trigonal vanadium diselenide (space group P-3m1, no. 164), 2D form, 2 layers by LDA (remark: not the ground state) => density of states N(E) averaged over approximately E<sub>F</sub> ± 0.2 eV 0.761 states/eV per atom, maximum local spin moment 0.001 Bohr magnetons
tetragonal iron monoboride (space group I4<sub>1</sub>/amd, no. 141) by LDA => density of states N(E) averaged over approximately E<sub>F</sub> ± 0.2 eV 0.687 states/eV per atom, electron spin polarization in an energy window around E<sub>F</sub> -71.25 %, maximum local spin moment 1.441 Bohr magnetons [experiment: FeB (Pnma): ordered moment = 1.1 μB (for Fe, 4 K, magnetisation)]
hexagonal Mn<sub>3</sub>Ir(0001) surface (space group P6<sub>3</sub>/mmc, no. 194), 8.1 Å film by PBE+rVV10L (remark: doubtful) => density of states N(E) averaged over approximately E<sub>F</sub> ± 0.2 eV 1.229 states/eV per atom
rhombohedral bismuth(11-20) surface, 13.6 Å film by PBE+D3(BJ) => density of states N(E) averaged over approximately E<sub>F</sub> ± 0.2 eV 0.288 states/eV per atom
hexagonal MoIr(11-20) surface (space group P-6m2, no. 187), 8.3 Å film by SCAN => density of states N(E) averaged over approximately E<sub>F</sub> ± 0.2 eV 1.011 states/eV per atom
TiPtSi2 (space group Pmn21), (100) surface, 8.0 Å film by RPBE => density of states N(E) averaged over approximately E<sub>F</sub> ± 0.2 eV 0.473 states/eV per atom
orthorhombic IrNiGe<sub>2</sub>(100) surface (space group Pmn2<sub>1</sub>, no. 31), 3.6 Å film by revPBE => density of states N(E) averaged over approximately E<sub>F</sub> ± 0.2 eV 0.683 states/eV per atom
VWN2 (space group Imm2), (100) surface, 7.0 Å film by BLYP => density of states N(E) averaged over approximately E<sub>F</sub> ± 0.2 eV 0.539 states/eV per atom
B20 PtAl(001) surface (space group P2<sub>1</sub>3, no. 198), 9.7 Å film by PBEsol => density of states N(E) averaged over approximately E<sub>F</sub> ± 0.2 eV 0.326 states/eV per atom
hexagonal SnGe (space group P6<sub>3</sub>/mmc, no. 194) by PBE => density of states N(E) averaged over approximately E<sub>F</sub> ± 0.2 eV 0.520 states/eV per atom, Fermi velocity averaged over the Fermi surface 9.757 10⁵ m/s
Ni<sub>3</sub>Fe, (111)-oriented film, about 8 Å thick, with Pt for the outermost Ni by AM05 => density of states N(E) averaged over approximately E<sub>F</sub> ± 0.2 eV 0.811 states/eV per atom, maximum local spin moment 2.950 Bohr magnetons
ScVSi<sub>4</sub>, (110)-oriented film, about 8 Å thick (on the ordered crystal's own axes), with Y for the outermost Sc by PBEsol (remark: doubtful: the cells may differ in a second way, such as a distortion that only some of them made, so their differences needn't come from the stated change) => density of states N(E) averaged over approximately E<sub>F</sub> ± 0.2 eV 0.728 states/eV per atom, electron spin polarization in an energy window around E<sub>F</sub> 1.30 %, maximum local spin moment 0.351 Bohr magnetons
monoclinic AgP<sub>2</sub>VSe<sub>6</sub> (space group C2, no. 5), 2D form, 1 layer by rev-vdW-DF2 (remark: doubtful: the cell's symmetry or starting geometry may have kept it from a lower structure) => density of states N(E) averaged over approximately E<sub>F</sub> ± 0.2 eV 0.504 states/eV per atom, electron spin polarization in an energy window around E<sub>F</sub> 99.99 %
MgCuAl2 (space group Cmcm), (001) surface, 3.5 Å film by PBEsol => density of states N(E) averaged over approximately E<sub>F</sub> ± 0.2 eV 0.772 states/eV per atom
vanadium aluminum carbide MAX phase (space group P6<sub>3</sub>/mmc, no. 194) by r²SCAN => density of states N(E) averaged over approximately E<sub>F</sub> ± 0.2 eV 0.564 states/eV per atom
WP (space group P-6m2), (11-20) surface, 11.2 Å film by PBEsol => density of states N(E) averaged over approximately E<sub>F</sub> ± 0.2 eV 0.549 states/eV per atom